When α-OSn (ε$_{biaxial}$ = +1.2%, strain plane (001)) is calculated with PBE+D3(BJ), the lattice constant a is 3.883 Å and the lattice parameter c is 4.719 Å. Experimentally, unstrained OSn (romarchite, P4/nmm) has a = 3.79, c = 4.83 Å.
When the (110) D03 Fe$_{3}$Si surface (7.9 Å thick) is calculated with PW91, the magnetization M is 1.48 μB/atom.
When an antimony atom occupying a germanium lattice site ($\mathrm{Sb_{Ge}}$) in C$_{2}$GeSi$_{2}$Sn (P3m1) (1 out of 9) is calculated with PBE, the substitutional energy is 1.52 eV.
When the (010) surface of M'-LuTaO4 (P2/c) (5.4 Å film) is calculated with r²SCAN, the electron affinity χ is 2.91 eV.
We ran HSE06 on a neutral titanium vacancy ($\mathrm{V_{Ti}}$) in a sheet of Cl$_{6}$GaTi (cell size N$_{atoms}$ = 32) and found that its electron affinity χ is 5.40 eV.
When the (11$\bar{2}$0) N$_{2}$WZr surface (P$\bar{6}$m2) (7.3 Å thick) is calculated with r²SCAN+rVV10 (remark: doubtful: it includes the strain energy of another functional's geometry), the surface energy is 1.19 J m-2.
When the (10$\bar{1}$0) w-BN surface (P6$_{3}$mc) (4.4 Å thick) is calculated with r²SCAN, the electron affinity χ is 0.90 eV. In the lab, BN (cubic, F-43m) shows an electron affinity of -0.3 eV.
We ran PBE+D3 on a two-dimensional structure of 2H-GaS (1 layer thick) and found that its m$_{e}$* is 0.22 m0.
When a neutral C-on-Si antisite in 2H-SiC (P63mc) (36-atom cell, C-rich) is calculated with RPBE, the E$_{f}$ is 3.00 eV.
We ran LAK on MgO (Fm$\bar{3}$m) and found that its computed minimum vertical band gap is 5.896 eV. Experiment gives it a band gap of 7.7 eV (direct, optical).
We ran PW91 on a slab cut parallel to the (100) plane of Ni$_{3}$Pd$_{2}$ (roughly 7 Å in thickness, a {211} face of the cubic parent, outermost palladium substituted with gold) and found that its electronic DOS in a window of about ±0.2 eV centered on the Fermi energy is 1.655 states/eV per atom, its spin polarization near the Fermi level is -77.91 % and its largest single-site spin moment (m$_{max}$) is 0.701 Bohr magnetons.
When neutral antisite gallium on the arsenic sublattice ($\mathrm{Ga_{As}}$) (next to 1 Ga and 3 In) in As$_{7}$Ga$_{3}$In$_{4}$ (P1) (cell size N$_{atoms}$ = 28) is calculated with PBE, the net magnetic moment of the simulation cell (spin only) is 0.005 Bohr magnetons and the largest single-site spin moment (m$_{max}$) is 0.001 Bohr magnetons.
We ran RPBE on the (110) ordered Hf$_{0.5}$Zr$_{0.5}$O$_{2}$ surface (I4$_{1}$/a) (7.1 Å thick) (remark: doubtful: it includes the strain energy of another functional's geometry) and found that its surface energy is 0.70 J m-2.
When the (001) rutile HfO$_{2}$ surface (4.8 Å thick) is calculated with revTPSS, the E$_{vac}$ − E$_{VBM}$ is 4.68 eV.
When neutral antisite bismuth on the tellurium sublattice ($\mathrm{Bi_{Te}}$) (next to 2 Bi and 1 Sb) in a sheet of BiSbTe$_{3}$ (20-atom supercell, elemental reference states) is calculated with SCAN (remark: doubtful: it includes the strain energy of another functional's geometry), the E$_{f}$ is 1.11 eV.
We ran HSEsol on a slab cut parallel to the (11$\bar{2}$0) plane of ordered Sc$_{0.5}$In$_{0.5}$N (~7 Å thick, outermost Sc replaced by Y) and found that its E$_{vac}$ − E$_{VBM}$ is 4.76 eV.
We ran HSE06@PBE on the (110) surface of MgCdO2 (P4/mmm) (11.5 Å film) and found that its computed VBM–CBM gap is 1.75 eV.
We ran Stillinger-Weber (force field) on Cd$_{3}$Se$_{2}$Te$_{2}$Zn (P3m1) and found that its V/N is 29.2 Å^3/atom.
We ran PBE on the (11$\bar{2}$0) δ′-NNb surface (4.5 Å thick) and found that its electronic DOS in a window of about ±0.2 eV centered on the Fermi energy is 0.768 states/eV per atom.
When an arsenic atom occupying a phosphorus lattice site ($\mathrm{As_{P}}$) in CNa$_{2}$O$_{7}$PSc (P2$_{1}$/m) (1 out of 4) is calculated with TPSS, the computed largest gap near E$_{F}$ is 4.144 eV and the computed gap between the highest occupied and lowest unoccupied levels is 4.144 eV.
When the (11$\bar{2}$0) CdSeTeZn surface (R3m) (8.8 Å thick) is calculated with WC, the electron affinity χ is 3.84 eV.
We ran PBE on the (110) zinc-blende AlP surface (F$\bar{4}$3m) (9.7 Å thick) and found that its electron affinity χ is 4.67 eV.
When TaTe4 (P4/mcc) is calculated with PBE, the lattice constant a is 6.614 Å, the lattice parameter c is 6.911 Å, the density is 7.595 g cm⁻³, the average nearest-neighbor distance ⟨d$_{NN}$⟩ is 2.894 Å and the minimum interatomic distance is 2.894 Å. In the lab, it shows a = 6.515, c = 6.811 Å (X-ray diffraction).
We ran PBE+D3(BJ) on the (10$\bar{1}$0) AlCu$_{2}$InO$_{4}$ surface (P$\bar{3}$m1) (10.6 Å thick) and found that its computed VBM–CBM gap is 0.53 eV.
When Ge substituting for P (site 1 of 2) in LaYP2O8 (I-4m2) (25% Ge) is calculated with LDA, the computed largest gap near E$_{F}$ is 4.912 eV and the computed gap between the highest occupied and lowest unoccupied levels is 0.000 eV.
We ran HSE06@PBE on the (010) AlAs$_{3}$GaIn surface (Cm) (8.2 Å thick) and found that its computed minimum vertical band gap is 1.912 eV.
We ran PBEsol+D3(BJ) on the (11$\bar{2}$0) AsGeHgN surface (P3m1) (3.9 Å thick) and found that its E$_{vac}$ − E$_{VBM}$ is 5.19 eV.
When a magnesium atom occupying an indium lattice site ($\mathrm{Mg_{In}}$) (site 1 of 2) in AlGa$_{2}$In$_{2}$P$_{5}$ (Cm) (1 out of 6) is calculated with PBEsol, the substitutional energy is 0.13 eV.
We ran PBEsol on a neutral H interstitial in CuSe2 (Pnnm) (24-atom cell, Se-rich) and found that its E$_{f}$ is 0.57 eV.
When a neutral Sb vacancy in AlSb (F-43m) (54-atom cell, Sb-rich) is calculated with PET-OMat-S (machine-learned potential), the E$_{f}$ is 3.38 eV.
When the (100) ordered Cs$_{0.5}$Rb$_{0.5}$O surface (Imm2) (10.5 Å thick) is calculated with HSE06@PBE, the electron affinity χ is 0.89 eV.
We ran r²SCAN on the (100) rutile O$_{2}$Ti surface (4.6 Å thick) and found that its E$_{vac}$ − E$_{VBM}$ is 8.39 eV. In the lab, O2Ti (P42/mnm) shows an ionisation energy of 8 eV ((110) face).